We ran r²SCAN+rVV10 on Ag5Hg4P8Cl5 (space group C2/m) and found that its shear modulus is 21 GPa and its Young's modulus is 56 GPa.
We ran r2SCAN on cuprite (dicopper oxide) and found that its shear modulus is 8 GPa and its Young's modulus is 22 GPa. As measured, it has a shear modulus of 10.35 GPa (cuprite) and a Young's modulus of 30.12 GPa.
When NaV3O5(PO4)2 (space group Pna21) is calculated with r²SCAN+U, the shear modulus is 23 GPa and the Young's modulus is 57 GPa.
When NdPd2O4 (space group I4_1/a) is calculated with r2SCAN, the shear modulus is 52 GPa and the Young's modulus is 142 GPa.
We ran r²SCAN+rVV10 on ScHf2N3 (space group P-3m1) and found that its shear modulus is 187 GPa and its Young's modulus is 452 GPa.
We ran r2SCAN on Zn2SnGeN4 (space group Pmn2_1) and found that its shear modulus is 85 GPa and its Young's modulus is 217 GPa.
When PdCr2O6 (space group Pnnm) is calculated with r²SCAN+U, the shear modulus is 87 GPa and the Young's modulus is 224 GPa.
We ran r2SCAN on Fe5Ir7 (space group Cmmm) and found that its shear modulus is 135 GPa and its Young's modulus is 345 GPa.
When Zr2Ni2Pd (space group Immm) is calculated with r2SCAN, the shear modulus is 28 GPa and the Young's modulus is 80 GPa.
When pyrochlore Sm2Pt2O7 is calculated with r2SCAN, the shear modulus is 94 GPa and the Young's modulus is 246 GPa.
We ran r2SCAN on ZnBeO2 (space group I-42d) and found that its shear modulus is 89 GPa and its Young's modulus is 229 GPa.
We ran r2SCAN on Ti2SiAs3 (space group P-4m2) and found that its shear modulus is 75 GPa and its Young's modulus is 187 GPa.
We ran r2SCAN on Sc3Pd4 (space group R-3) and found that its shear modulus is 28 GPa and its Young's modulus is 78 GPa.
When CoAs2O6 (space group P-31m) is calculated with r2SCAN, the shear modulus is 85 GPa and the Young's modulus is 220 GPa.
We ran r2SCAN on Au3In2Ga (space group Cmcm) and found that its shear modulus is 16 GPa and its Young's modulus is 46 GPa.
When Sr4Pd5Zn3 (space group Pm) is calculated with r2SCAN, the shear modulus is 23 GPa and the Young's modulus is 62 GPa.